Calculated properties

Calculations on ferroelectric LiTaO3 with evGW0 from r2SCAN yield a least direct gap by evGW0 of 6.21 eV. When it is measured, the smallest direct gap is 4.9 eV (298 K).
Calculations on InAl2N3 (Cmc21) with evGW0 from r2SCAN yield a least direct gap by evGW0 of 3.57 eV.
Calculations on hexagonal antiperovskite Ba3SbN with evGW0 from r2SCAN yield a least direct gap by evGW0 of 1.53 eV.
Calculations on ordered ZnSe0.8S0.2 (I-4, tetragonal) with evGW0 from r2SCAN yield a least direct gap by evGW0 of 3.08 eV. Measurements on ZnSe0.8S0.2 (P63mc) find a band gap of 2.84 eV (nanostructure, UV-vis absorption edge).
With evGW0 from r2SCAN, we obtain for LiTa3O8 (C2/c, monoclinic) a least direct gap by evGW0 of 5.71 eV.
With evGW0 from r2SCAN, we obtain for Ba2SeO5 (I4mm, tetragonal) a least direct gap by evGW0 of 5.02 eV.
Calculations on Al4CO4 (Cmc21, orthorhombic) with evGW0 from r2SCAN yield a least direct gap by evGW0 of 6.66 eV.
With evGW0 from r2SCAN, we obtain for BaAl4Se7 (Pc, monoclinic) a least direct gap by evGW0 of 4.38 eV.